Simulation summary

Task: estimate the rigid-ion Morse (force field) result for ordered Sn₀.₂₅Si₀.₇₅O₂ in #12 (-3% strain along [010], no Poisson relaxation).
Answer: total energy per atom referenced to zero strain 14.15 meV/atom and tension-positive uniaxial stress -17.35 GPa

Task: estimate the PBE+D3(BJ) result for Mg3Zn5O8 in P3m1.
Answer: hole effective mass m_h* harmonically averaged over directions 0.859 m0

Q: What does r2SCAN give for hexagonal GeSb4Te7 in P-3m1 (remark: doubtful: the gap is so narrow that the bands may be crossed or inverted)?
A: The computed direct band gap is 0.135 eV.

In experiments on LiCl (Fm-3m), the volume is 17.00 Å³/atom (diffraction).
Q: What does r2SCAN give for wurtzite lithium chloride (remark: doubtful)?
A: The volume is 20.3 Å^3/atom.

Task: estimate the r2SCAN result for Sr₃HfMn₂O₉ in #123 (remark: not the ground state).
Answer: magnetic moment 0.41 μB per atom

Task: estimate the MACE-MPA-0 (machine-learned potential) result for Ba2NbZrO6 in P4/mmm.
Answer: C44 63.71 GPa

Task: estimate the HSE06@PBE result for InAlSe₃ in #12.
Answer: computed band gap 0.85 eV

Task: estimate the PBE+D3(BJ) result for TiF₂Br₂ in #65 (+1.6% equibiaxial strain in (010), other strain components zero).
Answer: total energy per atom referenced to zero strain 4.986 meV/atom and average in-plane stress (σ_xx + σ_yy)/2 (tensile > 0) 2.170 GPa

Task: estimate the PBE+D3(BJ) result for ordered W₀.₅Mo₀.₅NCl in #187 (pressure: 5 GPa).
Answer: computed band gap 0.00 eV

Q: What does revPBE give for CuFeOSe in #156 (remark: not the ground state; doubtful: it includes the strain energy of another functional's geometry)?
A: The ΔE_f is -0.36 eV/atom.

Task: estimate the r2SCAN result for MgCdZnO₃ in #156.
Answer: electron band mass 0.24 m0

Task: estimate the PBEsol result for AlNbC₂ in #156.
Answer: DOS near E_F (about ±0.4 eV) 0.167 states/eV per atom

Task: estimate the r2SCAN result for Ta₃CP₂ in #38.
Answer: mass density 10.79 g/cm3, mean distance to the closest neighbouring atom 2.258 angstrom, lattice parameter a 6.463 angstrom, lattice parameter b 10.10 angstrom, c-axis lattice parameter 5.820 angstrom and average of the 5 shortest interatomic distances from the P site 2.484 angstrom

Task: estimate the optB86b-vdW result for HfZrN2 in P3m1 (remark: doubtful: it includes the strain energy of another functional's geometry).
Answer: ΔE_f -1.99 eV/atom

Task: estimate the r2SCAN result for a nanosheet of SrHfTe₆.
Answer: DOS near E_F (about ±0.2 eV) 0.334 states/eV per atom

As measured, Pt3Fe (Pm-3m) has a formation enthalpy of -82.6 kJ/mol (give or take 0.024).
Q: What does MACE-MPA-0 (machine-learned potential) give for Pt₃Fe in #123?
A: The ΔE_f is -0.21 eV/atom.

Experiment gives SiC (phase not stated) an electron mass of 0.6 m_e (mean value).
Task: estimate the PBE result for 24R-silicon carbide in #160.
Answer: electron band mass 0.46 m0

Q: What does PBEsol give for Na2HCl in R-3m (+2% biaxial strain in the (0001) plane)?
A: The out-of-plane strain ε_⊥ for the (0001) orientation is -1.212 %.

Task: estimate the optB88-vdW result for ZrNb₅N₆ in #65 (pressure: 9 GPa).
Answer: DOS near E_F (about ±0.4 eV) 0.435 states/eV per atom

Task: estimate the PBE result for MgB₂TiO₆ in #148.
Answer: computed direct band gap 3.012 eV

Q: What does rVV10 give for a nanosheet of Ge₂MoCrTe₆ (+2% in-plane uniaxial strain perpendicular to the shortest lattice vector, other dimensions fixed)?
A: The magnetic moment is 0.60 μB per atom.

As measured, HfO2 (monoclinic, P21/c) has a formation enthalpy of -1145 kJ/mol.
Task: estimate the RPBE result for HfO₂ (hafnium oxide) in #29 (remark: doubtful: it includes the strain energy of another functional's geometry).
Answer: ΔE_f -3.23 eV/atom

Q: What does MACE-MPA-0+D3(BJ) (machine-learned potential) give for hexagonal sodium bismuthide in #194?
A: The volume is 29.6 Å^3/atom.

Q: What does PBEsol give for a nanosheet of GaTe (gallium telluride) (-2.4% in-plane biaxial strain)?
A: The mean distance to the closest neighbouring atom is 2.528 angstrom, the separation of the outermost nuclei along the surface normal is 5.057 angstrom, the shortest Ga–neighbor distance in the first coordination shell is 2.421 angstrom and the maximum first-shell Ga–neighbour separation r_max is 2.636 angstrom.

Q: What does PBEsol give for KYNiO3 in Imm2?
A: The computed direct band gap is 0.268 eV.

Task: estimate the PBE+D3(BJ) result for CdHgS2 in P3m1.
Answer: volume 25.7 Å^3/atom

Q: What does PBE give for TiCoNi2Al2 in P3m1 (+1% biaxial strain in the (0001) plane)?
A: The out-of-plane strain ε_⊥ for the (0001) orientation is -0.566 %.

Q: What does r2SCAN give for KScZr₂O₆ in #38?
A: The mass density is 4.263 g/cm3, the mean distance to the closest neighbouring atom is 2.095 angstrom, the lattice parameter a is 8.225 angstrom, the lattice parameter b is 5.716 angstrom, the c-axis lattice parameter is 6.007 angstrom and the average of the 6 shortest interatomic distances from the Zr site is 2.098 angstrom.

Q: What does PET-OMat-S (machine-learned potential) give for AgCuAl₄ in #65?
A: The Voigt–Reuss–Hill shear modulus is 36.30 GPa, the modulus of elasticity (Hill average) is 94.28 GPa, the ν_H is 0.298, the longitudinal wave velocity of the polycrystalline aggregate is 5.416 km s⁻¹, the shear sound speed (polycrystalline) is 2.903 km s⁻¹ and the Θ_D (elastic) is 368.6 K.

Q: What does PET-OMat-S+D3(BJ) (machine-learned potential) give for ordered In₀.₄Ga₀.₆Sb in #119 (+2.4% equibiaxial strain in (001), other strain components zero)?
A: The total energy per atom referenced to zero strain is 10.46 meV/atom and the average in-plane stress (σ_xx + σ_yy)/2 (tensile > 0) is 2.133 GPa.

Q: What does PBEsol give for ordered Ta₀.₅Nb₀.₅Mo in #44?
A: The DOS near E_F (about ±0.2 eV) is 0.584 states/eV per atom, the mean Fermi speed is 6.525 10⁵ m/s, the polarization-averaged intraband plasma energy is 7.052 eV and the direction-averaged ρλ is 7.909 10⁻¹⁶ Ω m².

Experiment gives unstrained CeO2 (cubic, Fm-3m) a density of 7.13 g/cm³ (polycrystal, 294 K). Experiment gives unstrained CeO2 (fluorite, Fm-3m) a = 5.41 Å (X-ray diffraction).
Task: estimate the PBE result for cubic ceria (+4.5% [111] uniaxial strain).
Answer: lattice parameter a 5.494 angstrom, mass density 6.911 g/cm3, mean distance to the closest neighbouring atom 2.347 angstrom, shortest O–neighbor distance in the first coordination shell 2.347 angstrom, maximum first-shell O–neighbour separation r_max 2.472 angstrom and mean transverse strain ε_trans -1.484 %